{"compound": "BaMoO4", "space_group": "C2/m", "expt.": "BaMoO4 (I41/a): optical gap 4.43 eV (at an unstated temperature, by optical absorption, on a single crystal)", "method": "HSE06", "calculated Eg [eV]": 5.39}
{"compound": "PdP2O6", "space_group": "Pmna", "method": "GW (G0W0 from r2SCAN)", "calculated Eg [eV]": 5.01}
{"compound": "SbSiTe3", "space_group": "R-3", "expt.": "band gap 0.6 eV (powder, optical absorption edge)", "method": "HSE06", "calculated Eg [eV]": 0.92}
{"compound": "AgCoF4", "space_group": "P-1", "method": "HSE06", "calculated Eg [eV]": 1.99}
{"compound": "YPdSb", "space_group": "P63mc", "method": "HSE06", "calculated Eg [eV]": 0.00}
{"compound": "Eu3V2O8", "space_group": "C2", "method": "HSE06", "calculated Eg [eV]": 1.38}
{"compound": "Na3Nd2TmTe6", "space_group": "C2/m", "method": "HSE06", "remark": "4f levels left out", "calculated Eg [eV]": 1.74}
{"compound": "AgInGeO4", "space_group": "I-4", "method": "HSE06", "calculated Eg [eV]": 2.26}
{"compound": "Cu2ZnO4", "space_group": "I4_1/a", "method": "HSE06", "calculated Eg [eV]": 1.70}
{"compound": "ScVFe4", "space_group": "F-43m", "method": "HSE06", "calculated Eg [eV]": 0.00}